Computed values

r2SCAN+U predicts that CoSO<sub>4</sub> (Pmn2<sub>1</sub>, No. 31) has a mean atomic volume of 11 Å³/atom. As measured, CoSO4 (Pnma) has a volume of 11.45 Å³/atom (diffraction).
DFT-r2SCAN predicts that Nb<sub>5</sub>V<sub>2</sub>Mo<sub>5</sub> (C2/m, No. 12) has a V–Mo nearest-neighbor distance of 2.69 Å, a Nb–V nearest-neighbor distance of 2.72 Å and a Nb–Mo nearest-neighbor distance of 2.74 Å.
DFT-r2SCAN predicts that Ni4CuZn7 (P-1) has a Bader volume averaged over Ni sites of 12.4 Å^3, a Bader volume averaged over Cu sites of 12.5 Å^3 and a Bader volume averaged over Zn sites of 11.9 Å^3.
DFT-r2SCAN predicts that Cu<sub>2</sub>AlGeS<sub>4</sub> (I-42m, No. 121) has a V<sub>zz</sub>(Cu) of -1.26 ×10²¹ V/m², an EFG asymmetry parameter η at the Cu site of 0.00, a magnitude of the Cu quadrupole coupling constant of 6.72 MHz, a frequency of the uppermost Cu NQR line of 3.36 MHz, a V<sub>zz</sub>(Al) of -0.40 ×10²¹ V/m² and an EFG asymmetry parameter η at the Al site of 0.00.
DFT-r2SCAN predicts that Ru<sub>4</sub>Rh<sub>4</sub>Pt (I4/mmm, No. 139) has an average QTAIM charge of Ru of 0.19 e, an average QTAIM charge of Rh of -0.07 e and an average QTAIM charge of Pt of -0.45 e.
r2SCAN shifted to the HSE06 gap predicts that NaSnBrF<sub>2</sub> (P2<sub>1</sub>/m, No. 11) has a refractive index at 589 nm in a direction 41° from the a axis of 1.79, a refractive index along the b axis at 589 nm of 1.96 and a refractive index (589 nm, 29° from c) of 2.01.
r2SCAN+rVV10 gives Cs<sub>3</sub>PaSe<sub>8</sub> (I-42m, No. 121) a Bader volume averaged over Cs sites of 38.8 Å^3, a Bader volume averaged over Pa sites of 19.4 Å^3 and a Bader volume averaged over Se sites of 36.3 Å^3.
r2SCAN+U gives NiSbO<sub>4</sub> (I4<sub>1</sub>md, No. 109) a heat of formation of -1.4 eV per atom.
r2SCAN+rVV10 predicts that C<sub>8</sub>H<sub>5</sub>BrO<sub>4</sub> (P-1, No. 2) has a heat of formation of -0.4 eV per atom.
r2SCAN shifted to the HSE06 gap predicts that Li4GaTaO6 (C2) has a refractive index in the long-wavelength limit of 1.90, a high-frequency dielectric constant of 3.60, a real part of the complex refractive index at 589 nm of 1.93, a long-wavelength Δn of 0.068, an optical birefringence at 589 nm of 0.074 and an Abbe number of 42.
DFT-HSE06 gives Rb<sub>3</sub>K<sub>2</sub>TlF<sub>6</sub> (C2/m, No. 12) a theoretical E<sub>g</sub>^dir of 5.45 eV, a theoretical band gap including spin-orbit coupling of 5.16 eV and a theoretical direct band gap with SOC of 5.16 eV.
DFT-HSE06 gives Pb2(CO3)Cl2 (P4/mbm) a theoretical energy band gap of 4.3 eV.
DFT-r2SCAN gives BaEu<sub>2</sub>ZnO<sub>5</sub> (Pnma, No. 62) a Bader volume averaged over Ba sites of 23.4 Å^3, a Bader volume averaged over Eu sites of 14.6 Å^3, a Bader volume averaged over Zn sites of 9.6 Å^3 and a Bader volume averaged over O sites of 13.6 Å^3.
r2SCAN+rVV10 shifted to the HSE06 gap gives C<sub>19</sub>H<sub>18</sub>ClNO (P-1, No. 2) a refractive index (589 nm, 39° from c) of 1.73, a refractive index at 589 nm in a direction 43° from the a axis of 1.89 and a refractive index at 589 nm in a direction 47° from the a axis of 1.93.
DFT-r2SCAN predicts that NaGeS<sub>2</sub> (P2/m, No. 10) has a Bader volume averaged over Na sites of 9.6 Å^3, a Bader volume averaged over Ge sites of 15.3 Å^3 and a Bader volume averaged over S sites of 34.7 Å^3.
DFT-r2SCAN predicts that Ag<sub>3</sub>TeSe (R32, No. 155) has a theoretical band gap including spin-orbit coupling of 0.00 eV.